DFT results

| Formula | Symmetry | Case | Functional | Remark | Atomic volume [Å³/atom] | measured |
|---|---|---|---|---|---|---|
| MnFeGe2 | P4/mmm, #123 | - | PET-OMat-S (machine-learned potential) | - | 12.3 | - |
| WSnS4 | P-6m2, #187 | - | rev-vdW-DF2 | - | 20.1 | - |
| Hf3TaAl2C2 | P-3m1, #164 | P-3m1 configuration, 17% heteroatomic pairs | PET-OMAD-S (machine-learned potential) | - | 15.7 | - |
| In3Ga4Sb6As | Cm, #8 | - | PET-OMat-S (machine-learned potential) | - | 31.7 | - |
| calcium nitride chloride | R-3m, #166 | - | vdW-DF2 | - | 20.1 | - |
| TaCoNi2 | Amm2 | - | TM | - | 11.8 | - |
| Ta3Ru | P4/mmm, #123 | - | DFT (r2SCAN) | - | 16.9 | - |
| PbSn4Te5 | I4/m, #87 | - | PET-OMat-S (machine-learned potential) | - | 33.4 | - |
| AgIn6Sb | P4/mmm, #123 | - | hybrid DFT (HSE06) | doubtful: the cell may not be fully relaxed | 25.8 | - |
| Au2SnSb | P4/mmm, #123 | - | PET-MAD-S 1.6 (machine-learned potential) | - | 23.3 | - |
| Sr2HfPtO6 | Fm-3m | - | MACE-MPA-0 (machine-learned potential) | - | 13.4 | - |
| TiTa2Mo | P4/mmm | - | LAK | - | 18.0 | - |
| Ta6Al7 | R-3m, #166 | -3% [11-20] uniaxial strain | optPBE-vdW | - | 16.1 | - |
| Ta2MoCo6Al3 | P4/mmm, #123 | - | EAM (force field) | doubtful: it relaxed to a cell whose proportions differ from the given one's by over 8% | 13.8 | - |
| Nb7Pb | I4/mmm, #139 | - | DFT (r2SCAN) | - | 18.8 | - |
| Ag2BiScSe4 | Amm2, #38 | - | vdW-DF-cx | - | 26.8 | - |
| YCo2NiGa4 | R-3m, #166 | -0.5% [0001] uniaxial strain | DFT (r2SCAN) | - | 14.8 | - |
| LaY2Co2B2O3 | I4/mmm, #139 | under biaxial strain of +1% in the (001) plane | DFT-PBEsol | - | 12.4 | - |
| Hf2Zr2C3O | R-3m, #166 | - | DFT (r2SCAN) | - | 12.6 | - |
| BaYCuTe3 | Cmcm, #63 | - | DFT (r2SCAN) | - | 31.5 | volume = 30.44 Å³/atom (diffraction) |
| Pb2CdSnSe4 | R-3m, #166 | - | HISS | - | 26.9 | - |
| ScMnGe | P4/nmm, #129 | - | optPBE-vdW | - | 16.8 | - |
| octafluoronaphthalene (C10F8) | - | under an applied pressure of 1.5 GPa | r2SCAN+D4 | - | 10.9 | C10F8 (P21/c) at ambient pressure: volume = 11.76 Å³/atom (100 K, diffraction) |
| HfTiNbGa | P4mm, #99 | - | PET-MAD-S 1.6 (machine-learned potential) | - | 17.9 | - |
| KRhF6 | R-3 | - | DFT-PBEsol | - | 14.6 | - |
| cobalt disilicide | C2/m, #12 | - | HSE03 | - | 12.2 | CoSi2 (Fm-3m): volume = 12.87 Å³/atom (diffraction) |
| InBP2 | P3m1, #156 | - | DFT-PBEsol | - | 17.7 | - |
| Hf2Pd2SiGe3 | Amm2, #38 | - | DFT (r2SCAN) | - | 17.1 | - |
| In4AlAs5 | Cm, #8 | - | SG4 | - | 26.9 | - |
| K2HgSiTe4 | I-42m, #121 | - | SevenNet-0 (machine-learned potential) | - | 35.0 | - |
| Sn2Te | P6_3/mmc, #194 | - | TM | doubtful: it relaxed to a cell whose proportions differ from the given one's by over 8% | 28.4 | - |
| Mo2Co3Si Laves phase | - | - | SOGGA | - | 11.6 | - |